DFT results

HSE06 gives ZrPtO$_4$ (space group I4$_1$md, no. 109) a calculated smallest direct gap of 2.808 eV. LDA gives SrCa$_2$Sb$_2$ (space group P$\bar{3}$m1, no. 164) (remark: doubtful: it includes the strain energy of another functional's geometry) an energy of formation of -1.06 eV per atom. HSE06 gives PbMgSnHgTe4 (space group P2/m) (remark: doubtful: the cell and its end members may not have kept one structure) an energy of mixing from PbSn2HgTe4 and PbMg2HgTe4 in the P2/m structure of 19.89 meV/atom. B3LYP gives KFeF$_6$ (space group R$\bar{3}$m, no. 166) a net moment of 0.38 μB per atom. BEEF-vdW gives BiSbV$_2$O$_8$ (space group P2, no. 3) a volume of 17.7 Å³ per atom. PBEsol predicts that BaCaGe4O10 (space group P1) (remark: doubtful: the cell and its end members may not have kept one structure) has an energy of mixing from CaGe2O5 and BaGe2O5 in the P-1 structure of 9.773 meV/atom. SevenNet-l3i5+D3(BJ) (machine-learned potential) gives Ba2LaSbO6 (space group R-3) a volume of 16.3 Å³ per atom. SevenNet-0 (machine-learned potential) gives double perovskite Ba$_2$InSbO$_6$ (remark: without LO-TO splitting) a top optical phonon of 706 cm⁻¹. PBEsol gives MgIr$_2$Sn$_2$ (space group P$\bar{3}$m1, no. 164) (-1.5% biaxial strain in the (11-20) plane) a lowest optical phonon at the zone centre (negative if imaginary) of 73.68 cm⁻¹. LDA gives Sn$_2$PbSiO$_8$ (space group Cmmm, no. 65) a mean electron mass of 0.19 electron masses. LDA gives Zr$_2$VIn (space group P4/mmm, no. 123) an energy of formation of -0.14 eV per atom. PBEsol predicts that Al$_6$P$_5$As (space group P3m1, no. 156) (at 1.5 GPa) (remark: without LO-TO splitting) has a top optical phonon of 481 cm⁻¹. HISS+SOC gives Ba$_2$Ca$_2$Ag$_4$As$_3$P (space group Cm, no. 8) (remark: doubtful) a mean electron mass of 0.56 electron masses. PBEsol gives Nb$_2$W (space group I4/mmm, no. 139) a volume of 16.8 Å³ per atom. r2SCAN predicts that SrMg$_2$Ti$_2$O$_7$ (space group Imm2, no. 44) (-3% uniaxial strain along [100]) (remark: without LO-TO splitting) has a top optical phonon of 772 cm⁻¹. SCAN+rVV10 predicts that CdMgSSe (space group Pm) has a mean electron mass of 0.21 electron masses. r2SCAN predicts that RhPt (space group P4/nmm, no. 129) has a density of states within about 0.2 eV of the Fermi level of 1.568 states/eV per atom, a mean Fermi velocity of 3.577 10⁵ m/s, a Drude plasma energy (mean over directions) of 7.460 eV, a Drude plasma energy (in the basal plane) of 7.825 eV, a Drude plasma energy (along c) of 6.670 eV and a resistivity times mean free path, ρλ (mean over directions) of 4.591 10⁻¹⁶ Ω m². rigid-ion Morse (force field) predicts that BaCu$_2$O$_2$ (space group I4$_1$/amd, no. 141) (remark: doubtful: it relaxed to a cell whose proportions differ from the given one's by over 8%) has a volume of 16.0 Å³ per atom. As measured, it has a volume of 16.48 Å³/atom (diffraction). PBEsol predicts that Y$_2$LuRu$_2$In (space group I4/mmm, no. 139) has a density of states within about 0.4 eV of the Fermi level of 0.522 states/eV per atom, a shear modulus (Hill average) of 44.68 GPa, a Young's modulus (Hill average) of 116.0 GPa, a highest zone-centre vibration of the computed cell of 212.4 cm⁻¹, an energy of mixing from Y3Ru2In and Lu3Ru2In in the P4/mmm structure of 8.609 meV/atom and a Poisson's ratio (Hill average) of 0.298. LDA predicts that Li$_2$CdSiTe$_4$ (space group I$\bar{4}$2m, no. 121) has a bulk modulus of 35 GPa. PBEsol+D3(BJ) predicts that BaMgZnGa$_2$ (space group I$\bar{4}$m2, no. 119) (+1% uniaxial strain along [110]) has a calculated band gap of 0.00 eV. PET-OMAD-S (machine-learned potential) gives AgPS (space group Pnma, no. 62) (-2.4% biaxial strain in the (001) plane) an energy relative to the unstrained cell of 5.794 meV/atom and a mean in-plane stress, positive in tension of -1.948 GPa. r2SCAN predicts that B19 MoIr (space group Pmma) (-1% biaxial strain in the (001) plane) (remark: without LO-TO splitting) has a top optical phonon of 223 cm⁻¹. LDA predicts that BaCaPt$_2$O$_6$ (space group Amm2, no. 38) (remark: doubtful: it includes the strain energy of another functional's geometry) has an energy of mixing from CaPtO3 and BaPtO3 in the Cmcm structure of 34.60 meV/atom.